When TlI-type SnS (biaxially strained by -1% in the (100) plane) is calculated with DFT-PBEsol, the unit-cell edge length a is 4.063 Å, the unit-cell edge length b is 11.17 Å, the unit-cell parameter c is 3.995 Å, the theoretical density is 5.525 g/cc, the mean nearest-neighbour distance is 2.586 Å and the minimum first-shell coordination distance d_min of Sn is 2.586 Å. In experiments on unstrained SnS (Pnma), the density is 5.08 g/cm³ (288 to 298 K).
When ordered Sn0.25Si0.75O2 (No. 143) (biaxially strained by +1.5% in the (0001) plane) is calculated with DFT-PBEsol, the unit-cell edge length a is 5.278 Å, the unit-cell parameter c is 8.986 Å, the theoretical density is 2.535 g/cc, the mean nearest-neighbour distance is 1.643 Å, the minimum first-shell coordination distance d_min of O is 1.609 Å and the distance from oxygen to the furthest atom in its first coordination sphere is 1.632 Å.
When SrMg2PAs (No. 99) is calculated with DFT-r2SCAN, the unit-cell edge length a is 4.420 Å, the unit-cell parameter c is 6.934 Å, the theoretical density is 2.969 g/cc and the mean nearest-neighbour distance is 2.641 Å.
When InGaSeTe (No. 8) is calculated with rev-vdW-DF2, the unit-cell edge length a is 11.50 Å, the unit-cell edge length b is 4.127 Å, the unit-cell parameter c is 4.951 Å, the theoretical density is 5.849 g/cc, the mean nearest-neighbour distance is 2.630 Å and the β (conventional cell) is 109.0 deg.
When Li4ZnCd3As4 (No. 215) (at a pressure of 4 GPa) is calculated with DFT-PBE, the unit-cell edge length a is 6.103 Å, the theoretical density is 5.334 g/cc, the mean nearest-neighbour distance is 2.609 Å, the minimum first-shell coordination distance d_min of Zn is 2.538 Å, the distance from zinc to the furthest atom in its first coordination sphere is 2.538 Å and the volume change is -6.844 %.
When ZnV2O6 (No. 5) is calculated with DFT-PBE (remark: doubtful: this method may have relaxed the cell to another structure than the given one), the unit-cell edge length a is 10.23 Å, the unit-cell edge length b is 3.656 Å, the unit-cell parameter c is 6.885 Å, the theoretical density is 3.396 g/cc, the mean nearest-neighbour distance is 1.749 Å and the β (conventional cell) is 92.32 deg.
We ran rev-vdW-DF2 on WTiS3Se (No. 156) and found that its unit-cell edge length a is 3.315 Å, its unit-cell parameter c is 11.95 Å, its theoretical density is 5.942 g/cc, its mean nearest-neighbour distance is 2.443 Å, its minimum first-shell coordination distance d_min of S is 2.408 Å and its distance from sulfur to the furthest atom in its first coordination sphere is 2.429 Å.
When IrCoAl2 (No. 123) (uniaxial strain ε = +2.4% along [001]) is calculated with DFT-PBEsol, the unit-cell edge length a is 2.900 Å, the unit-cell parameter c is 5.935 Å, the theoretical density is 10.15 g/cc, the mean nearest-neighbour distance is 2.506 Å, the minimum first-shell coordination distance d_min of Co is 2.479 Å and the distance from cobalt to the furthest atom in its first coordination sphere is 2.479 Å.
When GeC (Imm2) is calculated with rev-vdW-DF2, the unit-cell edge length a is 2.715 Å, the unit-cell edge length b is 3.170 Å, the unit-cell parameter c is 19.80 Å, the theoretical density is 4.948 g/cc and the mean nearest-neighbour distance is 1.852 Å.
When PtPdSe4 (No. 14) (biaxially strained by -3% in the (010) plane) is calculated with DFT-PBEsol, the unit-cell edge length a is 5.560 Å, the unit-cell edge length b is 5.916 Å, the unit-cell parameter c is 7.574 Å, the theoretical density is 8.232 g/cc, the mean nearest-neighbour distance is 2.415 Å and the minimum first-shell coordination distance d_min of Pd is 2.428 Å.
We ran rev-vdW-DF2 on ordered W0.5Mo0.5Te2 (No. 164) (biaxially strained by -1.6% in the (0001) plane) and found that its unit-cell edge length a is 3.478 Å, its unit-cell parameter c is 28.41 Å, its theoretical density is 8.817 g/cc, its mean nearest-neighbour distance is 2.725 Å, its minimum first-shell coordination distance d_min of W is 2.728 Å and its distance from tungsten to the furthest atom in its first coordination sphere is 2.728 Å.
We ran DFT-PBEsol on Ga2AlN3 (No. 156) (uniaxial strain ε = -3% along [11-20]) and found that its unit-cell edge length a is 3.157 Å, its unit-cell parameter c is 15.44 Å, its theoretical density is 5.299 g/cc, its mean nearest-neighbour distance is 1.909 Å, its minimum first-shell coordination distance d_min of Al is 1.893 Å and its distance from aluminum to the furthest atom in its first coordination sphere is 1.911 Å.
When CoNi2GeSi2 (No. 6) is calculated with DFT-PBEsol, the unit-cell edge length a is 4.728 Å, the unit-cell edge length b is 3.202 Å, the unit-cell parameter c is 9.249 Å, the theoretical density is 7.236 g/cc, the mean nearest-neighbour distance is 2.329 Å and the β (conventional cell) is 90.02 deg.
When Te3MoO12 (R-3) (+0.5% biaxial strain in the (0001) plane) is calculated with DFT-PBE, the unit-cell edge length a is 10.54 Å, the unit-cell parameter c is 6.403 Å, the theoretical density is 5.425 g/cc, the mean nearest-neighbour distance is 1.927 Å, the minimum first-shell coordination distance d_min of Mo is 1.908 Å and the distance from molybdenum to the furthest atom in its first coordination sphere is 1.908 Å.
When tetragonal perovskite BaTiO3 is calculated with DFT-r2SCAN, the unit-cell edge length a is 3.981 Å, the unit-cell parameter c is 4.085 Å, the theoretical density is 5.981 g/cc, the mean nearest-neighbour distance is 2.095 Å, the minimum first-shell coordination distance d_min of Ti is 1.844 Å and the distance from titanium to the furthest atom in its first coordination sphere is 1.996 Å. As measured, it has a = 3.994, c = 4.022 Å (tetragonal, polycrystal, X-ray diffraction) and a density of 6 g/cm³ (300 K).
We ran DFT-PBEsol on ordered W0.75Mo0.25O3 (No. 99) (at a pressure of 4 GPa) and found that its unit-cell edge length a is 7.487 Å, its unit-cell parameter c is 3.889 Å, its theoretical density is 6.394 g/cc and its mean nearest-neighbour distance is 1.822 Å.
When monoclinic Cu2SnS3 (biaxially strained by -1.6% in the (100) plane) is calculated with DFT-PBEsol, the unit-cell edge length a is 6.658 Å, the unit-cell edge length b is 11.23 Å, the unit-cell parameter c is 6.514 Å, the theoretical density is 4.935 g/cc, the mean nearest-neighbour distance is 2.280 Å and the minimum first-shell coordination distance d_min of Sn is 2.400 Å. Measurements on Cu2SnS3 (Cc) find a = 6.65, b = 11.53, c = 6.66 Å (powder, on the paper's own axes). Measurements on unstrained Cu2SnS3 (monoclinic, Cc) find a density of 4.708 g/cm³ (single crystal, X-ray density).
We ran DFT-PBEsol on TiSiGe (No. 12) (biaxially strained by +2.4% in the (001) plane) and found that its unit-cell edge length a is 14.07 Å, its unit-cell edge length b is 3.667 Å, its unit-cell parameter c is 7.143 Å, its theoretical density is 5.356 g/cc, its mean nearest-neighbour distance is 2.528 Å and its minimum first-shell coordination distance d_min of Ti is 2.600 Å.
When CoAg2Al5 (P-3m1) (-0.8% uniaxial strain along [0001]) is calculated with DFT-PBE, the unit-cell edge length a is 2.873 Å, the unit-cell parameter c is 17.49 Å, the theoretical density is 5.440 g/cc, the mean nearest-neighbour distance is 2.694 Å, the minimum first-shell coordination distance d_min of Al is 2.438 Å and the distance from aluminum to the furthest atom in its first coordination sphere is 2.873 Å.
We ran DFT-PBE on YFeNi4Se8 (No. 216) (at a pressure of 4.5 GPa) and found that its unit-cell edge length a is 10.31 Å, its theoretical density is 6.133 g/cc, its mean nearest-neighbour distance is 2.422 Å, its minimum first-shell coordination distance d_min of Fe is 2.406 Å, its distance from iron to the furthest atom in its first coordination sphere is 2.406 Å and its volume change is -5.734 %.
When a sheet of HfSeTe is calculated with DFT-PBE, the unit-cell edge length a is 3.853 Å, the unit-cell edge length b is 6.693 Å, the mean nearest-neighbour distance is 2.756 Å, the thickness between the outermost atoms is 3.695 Å, the minimum first-shell coordination distance d_min of Hf is 2.685 Å and the distance from hafnium to the furthest atom in its first coordination sphere is 2.897 Å.
We ran DFT-PBEsol on PdAuSn8 (No. 21) (biaxially strained by -1% in the (001) plane) and found that its unit-cell edge length a is 6.400 Å, its unit-cell edge length b is 11.39 Å, its unit-cell parameter c is 6.547 Å, its theoretical density is 8.720 g/cc, its mean nearest-neighbour distance is 2.787 Å and its minimum first-shell coordination distance d_min of Pd is 2.776 Å.
When InGaNSb (No. 26) is calculated with DFT-r2SCAN, the unit-cell edge length a is 3.979 Å, the unit-cell edge length b is 6.895 Å, the unit-cell parameter c is 6.187 Å, the theoretical density is 6.267 g/cc, the mean nearest-neighbour distance is 2.206 Å and the minimum first-shell coordination distance d_min of Sb is 2.626 Å.
When Pb2HfZrO6 (No. 123) (at a pressure of 4 GPa) is calculated with DFT-PBEsol, the unit-cell edge length a is 4.095 Å, the unit-cell parameter c is 8.192 Å, the theoretical density is 9.430 g/cc, the mean nearest-neighbour distance is 2.212 Å, the minimum first-shell coordination distance d_min of Zr is 2.047 Å and the distance from zirconium to the furthest atom in its first coordination sphere is 2.061 Å.